PET-OMat-S (machine-learned potential) run on nickel (Cmcm) finished: energy relative to fcc = 213.2 meV per atom
PET-MAD-S 1.6 (machine-learned potential) run on cadmium dichloride, isolated sheet finished: formation energy from the elements = -1.37 eV/atom
DFT-r2SCAN run on O₄TaV (Cmc2₁) (remark: doubtful: it includes the strain energy of another functional's geometry) finished: formation energy from the elements = -2.78 eV/atom
DFT-PBE run on AlCaLiP₂ (Pmmm) finished: cell parameter a = 3.817 Å, b-axis lattice constant = 5.011 Å, c-axis length = 6.256 Å, mass density = 1.887 g cm⁻³, mean nearest-neighbor separation = 2.560 Å, shortest Al nearest-neighbour distance = 2.449 Å
DFT-PBEsol run on CoGaNa₂O₄ (P-3m1) (remark: doubtful: it includes the strain energy of another functional's geometry) finished: formation energy from the elements = -1.74 eV/atom
DFT-r2SCAN run on Pb₃Si₅ (Pmm2), uniaxially strained by +1% along [100], zero transverse strain finished: density of states N(E) averaged over approximately EF ± 0.2 eV = 0.197 states/eV per atom, energy relative to the unstrained structure = 0.772 meV per atom, σ (uniaxial, tension positive) = 0.967 GPa
DFT-r2SCAN run on Pb₂Pd (I4/mcm), under biaxial strain of -1% in the (001) plane finished: computed VBM–CBM gap = 0.00 eV [experiment: unstrained Pb2Pd (I4/mcm): band gap = 0 eV (a metal, no gap)]
PET-MAD-S 1.6 (machine-learned potential) run on Ag₂H₈SiZn (P3m1) finished: lowest optical-branch frequency at the BZ center (negative for an imaginary mode) = -1039 cm^-1
DFT-PBEsol run on B2 CuPd (Pm-3m), -1% biaxial strain in the (001) plane finished: volume = 13.0 Å³/atom [experiment: unstrained CuPd (Pm-3m): volume = 13.34 Å³/atom (diffraction)]
MACE-MPA-0 (machine-learned potential) run on β-trigermanium tetranitride (P6₃/m), starting from the P63/m structure finished: formation energy from the elements = -0.11 eV/atom [experiment: Ge3N4 (phase not stated): formation enthalpy = -65.3 kJ/mol (298 K)]
GW (G0W0@PBE) run on cubic strontium titanium trioxide (Pm-3m), Pm-3m starting model finished: computed VBM–CBM gap = 3.39 eV [experiment: band gap = 3.25 eV (perovskite, indirect)]
DFT-r2SCAN run on InPd (Pm-3m), uniaxial [001] strain of -1.5% finished: lowest optical-branch frequency at the BZ center (negative for an imaginary mode) = 139.7 cm^-1